Simulation summary

At the SevenNet-0 (machine-learned potential) level, MgAgAs-type LuNiSb shows a cell volume per atom of 21 A^3/atom. Experimentally, it has a volume of 20.04 Å³/atom (diffraction).